| Compound | Space group | System | expt. | Theory | Theoretical minimum direct energy gap [eV] |
|---|---|---|---|---|---|
| rhombohedral MgGeO3 | R32 | (11-20) in-plane biaxial strain of +0.8% | unstrained MgGeO3 (Pbca): optical gap = 5.68 eV (polycrystal, 295 K, diffuse reflectance) | HSE06@PBE | 4.798 |
| ScAlN2 | R-3m | -0.5% biaxial strain in the (10-10) plane | - | rev-vdW-DF2 | 2.545 |